Calculated properties

At the r2SCAN+rVV10 level, the (100) surface of ZnBe2S3 (Cmc21) shows an E_surf of 0.72 J/m2.
According to r²SCAN, the orthorhombic Ti2CuAuSi2(121) surface (Pmc2_1) has an E_surf of 1.69 J/m2.
At the GGA-PBEsol level, cubic ScPdSn (F-43m) shows a ΔH_f of -0.84 eV atom⁻¹.
According to r2SCAN+rVV10, tetragonal Cs3K3Mg5F16 (I4mm) has a net magnetic moment μ of 0.00 Bohr magnetons per atom.
According to HSE, orthorhombic NiV2O6 (Pmma) has a volume of 13.0 A^3/atom. Experimentally, NiV2O6 (P-1) has a volume of 10.88 Å³/atom (diffraction).
At the r²SCAN level, Cr23C6-type Sc2Ni21B6 shows a maximum on-site magnetic moment of 0.42 μB, a magnetisation μ_0M of 0.04 T, an abs(P(E_F)) of 13 % and an E(lowest non-FM order) − E(FM) of 5 meV per magnetic atom.
According to r²SCAN, triclinic ordered Na0.5Li1.5Mo3Se4 (P1) has a net magnetic moment μ of 0.00 Bohr magnetons per atom.
At the HSE level, rhombohedral Li2Mo3Te4 (R3) shows a calculated band gap of 1.54 eV.
At the r²SCAN level, the orthorhombic Sc4Zr2Ti3Al19(117) surface (Pmmm) shows an electron work function of 4.24 eV.
At the r2SCAN+U level, orthorhombic CuBeAlO4 (Pnma) shows a bulk elastic modulus of 219 GPa.
According to r²SCAN, NiP2 (C2/c) has a D_calc of 4.58 g/cm3, an energy above the convex hull of competing phases of 51 meV atom⁻¹, a cohesive energy (E_coh) of 4.19 eV atom⁻¹ and a density of states at the Fermi level of 0.15 per eV per atom. Measurements on NiP2 (pyrite, Pa-3) find a density of 4.7 g/cm³.
According to r²SCAN, monoclinic LiMg2Zn3Be3ScSe10 (Pm) has a bulk elastic modulus of 60 GPa.
At the RPBE level, the monoclinic TlCu7Pd24S14(001) surface (Cm) shows an energy of hydrogen adsorption with the revised Perdew–Burke–Ernzerhof (RPBE) functional of -0.08 eV.
According to HSE, hexagonal MgPtO2(OH)2 (P6_3/m) has a calculated band gap of 3.65 eV.
At the r2SCAN+rVV10 level, BaAl2Te4 (Fddd) shows a bulk elastic modulus of 28 GPa.
According to r²SCAN, interstitial H in RhAs (Pnma) has a binding energy for single-H insertion of -1.27 eV, an effective volume of one added hydrogen atom of 5.4 Å³ and a net cell magnetic moment change ΔM for one added H atom of 0.00 μB.
At the r²SCAN level, the (111) surface of cubic Laves phase LaAl2 (Fd-3m) shows an electron work function of 2.67 eV.
According to r2SCANh, Cu24PaAs7S32 (P-42m) has a volume of 18.4 A^3/atom.
At the r2SCAN+rVV10 level, triclinic PtGe2Si3As2 (P-1) shows a bulk elastic modulus of 108 GPa.
At the HSE level, rhombohedral NaBiO3 (R3c) shows a calculated minimum vertical gap between the valence and conduction bands of 1.41 eV.
At the r2SCAN+rVV10 level, the orthorhombic Mg4As2O(001) surface (Pnma) shows an E_surf of 1.04 J/m2.
At the r²SCAN level, CuGaTeS (I212121) shows an optical dielectric constant calculated with r2SCAN of 9.73.
At the r²SCAN level, tetragonal BaNi2P4 (I4/mmm) shows a ΔH_f of -0.76 eV atom⁻¹.
According to r2SCAN+rVV10, rhombohedral ZnIn2TiO6 (R3) has a bulk elastic modulus of 190 GPa.
According to r²SCAN, monoclinic La2TbAu2As4 (C2/m) (remark: 4f moments left out) has a net magnetic moment μ of 0.00 Bohr magnetons per atom.
At the r²SCAN level, orthorhombic Ca3Zn4Ga7 (Immm) shows a ΔH_f of -0.38 eV atom⁻¹.
At the r²SCAN level, the carbon interstitial (C_i) in tetragonal La15Pt44B16 (P4) shows a binding energy for single-C insertion of 1.10 eV, an effective volume of one added carbon atom of -1.2 Å³ and a net cell magnetic moment change ΔM for one added C atom of 0.00 μB.
According to r²SCAN, ZnIn2Ga4SnN8 (P-4) has a net magnetic moment μ of 0.00 Bohr magnetons per atom.
According to r2SCAN+rVV10, rhombohedral Ge17Se2 (R-3m) has a ΔH_f of -0.02 eV atom⁻¹.
According to an estimate of Ce³⁺'s light (r2SCAN+U ΔSCF and a learned potential's force constants, scaled to measurement), rhombohedral Lu3YO6 (R-3) (site: Y2) has a predicted energy of the 5d–4f luminescence of Ce³⁺ of 2.05 eV.
According to HSE, hexagonal Ta2CS2 (P6_3mc) has a calculated band gap of 0.00 eV.
According to r2SCAN+U, an oxygen interstitial (O_i) in tetragonal Ba2SrFe2O6 (I4/mmm) (remark: may include the filling of a band) has a binding energy for single-O insertion of 0.15 eV.